At the DFT-PBEsol level, La3Ni (space group Pnma) shows an atomic volume of 28.3 Å³ per atom.
According to MS2, cotunnite-type SrH2 (space group Pnma) has a formation energy from the elements of -0.66 eV per atom. When it is measured, the formation enthalpy is -42.2 kcal/mol (orthorhombic).
At the HSEsol level, PdCrO2 delafossite shows a spin contribution to the Cr magnetic moment of 2.39 Bohr magnetons. Experimentally, it has an ordered moment of 2.2 μB (delafossite, single crystal, for Cr, 2 K, single-crystal neutron diffraction).
According to HSE06+D3, ZrSiS (space group P4/nmm) has a G_iso of 113 GPa, an isotropic modulus of elasticity E of 274 GPa, an isotropic Poisson ratio ν of 0.206, an elastic modulus C11 of 303 GPa, an elastic modulus C12 of 86.1 GPa and an elastic modulus C13 of 85.3 GPa.
At the r2SCAN+D3 level, WOCl4 (space group I4) (remark: D3 may have made this false) shows a formation energy from the elements of -1.43 eV per atom. As measured, it has a formation enthalpy of -671.1 kJ/mol (298.15 K).
At the optB86b-vdW level, rock-salt CaO shows a computed VBM–CBM gap of 3.65 eV. As measured, it has a band gap of 6.9 eV (direct, from optical data).
At the HSEsol level, fluorite-type SrCl2 (space group Fm-3m) shows a computed VBM–CBM gap of 6.56 eV. As measured, it has a band gap of 7.5 eV (Cl K and L2).
According to rVV10, lillianite Pb3Bi2S6 has an atomic volume of 27.0 Å³ per atom. As measured, it has a volume of 25.89 Å³/atom (diffraction).
At the revPBE level, Heusler Co2MnSn shows a formation energy from the elements of -0.09 eV per atom. Experiment gives it a formation enthalpy of -62.5 kJ/mol (give or take 0.029, at 298 K, by direct synthesis calorimetry).
According to vdW-DF3-opt2, CoPt3 (space group Pm-3m) has a spin contribution to the Co magnetic moment of 1.96 Bohr magnetons and a spin contribution to the Pt magnetic moment of 0.32 Bohr magnetons. In the lab, it shows an ordered moment of 1.64 μB (Cu3Au type, for Co, atomically ordered) and an ordered moment of 0.26 μB (for Pt, polarized neutron diffraction).
According to BEEF-vdW, cubic perovskite BaIrO3 has a formation energy from the elements of -1.51 eV per atom.
According to DFT-PBEsol, monoclinic CuO has a formation energy from the elements of -0.61 eV per atom. Experiment gives CuO (C2/c) a formation enthalpy of -155.2 kJ/mol (monoclinic, 298 K).